[RPBE] NiCu2 [Fm-3m] (remark: without LO-TO splitting): maximum zone-center phonon frequency (no LO-TO splitting) = 272 cm-1
[r2SCAN] WC-type NbN [P-6m2], +3.6% shear strain between [1-100] and [11-20] (remark: without LO-TO splitting): maximum zone-center phonon frequency (no LO-TO splitting) = 536 cm-1
[PET-OMat-S+D3(BJ) (machine-learned potential)] lithium metagermanate [Cmc2_1], (010) biaxial strain, ε = +0.5% (remark: without LO-TO splitting): maximum zone-center phonon frequency (no LO-TO splitting) = 772 cm-1
[SevenNet-l3i5 (machine-learned potential)] gallium(III) antimonide, (001) biaxial strain, ε = +2% (remark: without LO-TO splitting): maximum zone-center phonon frequency (no LO-TO splitting) = 171 cm-1 [experiment: unstrained GaSb (zinc blende, F-43m): highest zone-centre phonon = 225.6 cm⁻¹ (Raman scattering)]
[PET-OMat-S (machine-learned potential)] WMo2 [P-3m1], (0001) biaxial strain, ε = +2.4% (remark: without LO-TO splitting): maximum zone-center phonon frequency (no LO-TO splitting) = 213 cm-1
[PBE] tetragonal hafnium dioxide, under 8 GPa pressure (remark: without LO-TO splitting): maximum zone-center phonon frequency (no LO-TO splitting) = 682 cm-1 [experiment: HfO2 (P21/c) at ambient pressure: highest zone-centre phonon = 773 cm⁻¹ (Raman scattering)]
[PBE+D3(BJ)] ordered AlSe0.5S0.5 [P-6m2] (remark: without LO-TO splitting): maximum zone-center phonon frequency (no LO-TO splitting) = 484 cm-1
[r2SCAN] germanium (remark: without LO-TO splitting): maximum zone-center phonon frequency (no LO-TO splitting) = 299 cm-1 [experiment: highest zone-centre phonon = 300.7 cm⁻¹ (diamond, single crystal, 298 K, Raman scattering)]